Computed values

## Co5AgCu (I4mm)
SevenNet-0 (machine-learned potential) results
softest optical mode frequency at q = 0 (negative if unstable): 58.57 cm⁻¹

## monoclinic Ag$_2$Sb$_2$MnSe$_6$ (C2/m, No. 12)
DFT (PBEsol) results
remark: without LO-TO splitting
highest Γ-point phonon frequency: 240 cm⁻¹

## triclinic C$_{26}$H$_8$I$_2$F$_{14}$N$_2$O$_4$ (P$\bar{1}$, No. 2)
r2SCAN+D4 results
calculated energy gap: 1.8 eV

## CuCd2GaTe4 (Pmn21)
PET-OMat-S (machine-learned potential) results
bulk elastic modulus: 41 GPa

## trigonal NiPt$_4$Al$_5$ (P3m1, No. 156)
mBEEF results
remark: doubtful: it includes the strain energy of another functional's geometry
ΔH$_f$: -0.5 eV per atom

## stannite-type Cu$_2$ZnSnS$_4$, +1.5% [110] uniaxial strain
DFT (PBEsol) results
energy relative to the unstrained structure: 1.109 meV/atom
stress along the uniaxial loading direction (positive for tension): 1.290 GPa

## Pt2Ag3 (I4/mmm)
DFT (PBEsol) results
mean atomic volume: 16 Å³ per atom

## orthorhombic SrCu$_2$O$_3$ (Pmmn, No. 59), under biaxial strain of +1.6% in the (010) plane, other dimensions fixed
v2-sregTM results
density of states within about 0.4 eV of the Fermi energy: 0.304 states/eV per atom

## monoclinic ordered Sc$_2$S$_{0.5}$Se$_{2.5}$ (C2/m, No. 12)
DFT-LDA results
remark: doubtful: it includes the strain energy of another functional's geometry
ΔH$_f$: -1.7 eV per atom

## orthorhombic TiSSe (I2$_1$2$_1$2$_1$, No. 24), uniaxial strain ∥ [010]: +2%, transverse dimensions constant
DFT (PBEsol) results
m$_e$*: 1.32 m_0

## trigonal Ag$_4$In$_3$Sn$_3$ (P3m1, No. 156)
BEEF-vdW results
density of states within about 0.2 eV of the Fermi energy: 0.353 states/eV per atom

## monoclinic TiPd$_2$Ag$_4$ (C2/m, No. 12), at 20 gigapascals
PET-OMat-S (machine-learned potential) results
mean atomic volume: 15 Å³ per atom

## rhombohedral Zn$_3$Y$_2$O$_6$ (R3m, No. 160)
GW (G0W0 from HSE06) results
calculated energy gap: 3.5 eV

## triclinic C$_8$H$_{12}$O$_4$ (P$\bar{1}$, No. 2), at 8 gigapascals
r2SCAN+D3(BJ) results
unit-cell parameter a: 5.262 Å
lattice constant b: 5.397 Å
length of lattice vector c: 5.825 Å
crystallographic density D$_x$: 1.872 g/cm3
mean nearest-neighbour (NN) spacing: 1.114 Å
shortest center-to-vertex distance in the O coordination polyhedron: 0.973 Å

## tetragonal YNb$_2$Al$_4$ (I4/mmm, No. 139)
MACE-MPA-0 (machine-learned potential) results
Hill-averaged shear modulus G$_H$: 65.59 GPa
Young's modulus E in the Hill approximation: 164.8 GPa
single-crystal elastic constant C11: 171.3 GPa
single-crystal elastic constant C12: 77.86 GPa
single-crystal elastic constant C13: 70.15 GPa
single-crystal elastic constant C33: 245.3 GPa

## rhombohedral Sr$_2$AsI (R$\bar{3}$m, No. 166)
DFT (PBEsol) results
single-crystal elastic constant C13: 17.93 GPa
single-crystal elastic constant C33: 42.91 GPa
single-crystal elastic constant C44: 18.15 GPa
Poisson's ratio (Hill): 0.245
longitudinal wave speed c$_L$ in a polycrystal: 3.439 km s⁻¹
shear sound speed (polycrystalline): 2.000 km s⁻¹

## cubic TaCoNiAl (F$\bar{4}$3m, No. 216)
PET-OMat-S (machine-learned potential) results
bulk elastic modulus: 196 GPa

## La2NiO4 (Cmce)
DFT-LDA results
net magnetization: 0.1 Bohr magnetons per atom

## orthorhombic Sn$_2$CdS$_3$ (Cmmm, No. 65), Amm2 ordered phase
hybrid DFT (HSE06) results
density of states within about 0.4 eV of the Fermi energy: 0.084 states/eV per atom

## monoclinic C$_4$H$_4$As$_8$ (P2$_1$/c, No. 14), at 6 gigapascals
HSE06+D3(BJ) results
calculated energy gap: 0.0 eV

## orthorhombic Li$_2$MgI$_4$ (Cmmm, No. 65)
PBEsol+D3(BJ) results
remark: doubtful: it includes the strain energy of another functional's geometry
ΔH$_f$: -1.5 eV per atom

## rocksalt TiC (Fm$\bar{3}$m, No. 225), +1% [110] uniaxial strain
TM results
mean atomic volume: 10 Å³ per atom
observed: unstrained TiC (Fm-3m): volume = 10.13 Å³/atom (diffraction)

## orthorhombic Sn$_2$CdO$_3$ (Pmn2$_1$, No. 31), using the Sn$_2$MgO$_3$ cell parameters
rev-vdW-DF2 results
directionally averaged hole effective mass (harmonic mean): 0.434 m_0

## monoclinic Pb$_2$BiNbO$_6$ (C2/m, No. 12)
DFT-LDA results
remark: doubtful: it includes the strain energy of another functional's geometry
ΔH$_f$: -1.9 eV per atom

## triclinic C$_{16}$H$_{12}$N$_2$O$_8$PtS$_4$ (P$\bar{1}$, No. 2)
TM results
remark: doubtful
directionally averaged hole effective mass (harmonic mean): 8.940 m_0

## orthorhombic Al$_4$CO$_4$ (Cmc2$_1$, No. 36)
hybrid DFT (HSE06) results
photon energy at which the absorption coefficient reaches 10 μm⁻¹: 6.300 eV
R at 589 nm: 7.223 %
n(589 nm): 1.735
extinction coefficient κ (λ = 589 nm): 0.000
n(193 nm): 2.099
extinction coefficient κ (λ = 193 nm): 0.160
observed: Al4CO4 (orthorhombic): refractive index = 2.01 (at 589 nm, greatest principal value)

## hanawaltite (Hg$_7$O$_3$Cl$_2$), under biaxial strain of +2% in the (001) plane, other dimensions fixed
DSH+SOC results
calculated lowest direct band-gap energy E$_{dir}$: 2.170 eV

## orthorhombic SrYAgSe$_3$ (Cmcm, No. 63), +1.5% isotropic strain within the (100) plane
DFT (r2SCAN) results
unit-cell parameter a: 4.150 Å
lattice constant b: 14.03 Å
length of lattice vector c: 10.87 Å
crystallographic density D$_x$: 5.473 g/cm3
mean nearest-neighbour (NN) spacing: 2.751 Å
shortest center-to-vertex distance in the Y coordination polyhedron: 2.910 Å

## monoclinic Sc$_4$ZrS (C2/c, No. 15), at 1 gigapascals
DFT (r2SCAN) results
longest S bond length in the first coordination shell: 2.536 Å
volumetric strain: -1.406 %

## orthorhombic Mg$_2$HgZnSeTe$_3$ (Pmm2, No. 25)
TASK results
calculated lowest direct band-gap energy E$_{dir}$: 2.097 eV

## cubic Mo$_4$NiGaS$_8$ (F$\bar{4}$3m, No. 216)
DFT (PBEsol) results
density of states within about 0.4 eV of the Fermi energy: 0.464 states/eV per atom
Hill-averaged shear modulus G$_H$: 40.25 GPa
Young's modulus E in the Hill approximation: 110.2 GPa
single-crystal elastic constant C11: 184.2 GPa
single-crystal elastic constant C12: 117.4 GPa
single-crystal elastic constant C44: 45.58 GPa

## Li2CdSn (F-43m)
SevenNet-0 (machine-learned potential) results
ΔH$_f$: -0.3 eV per atom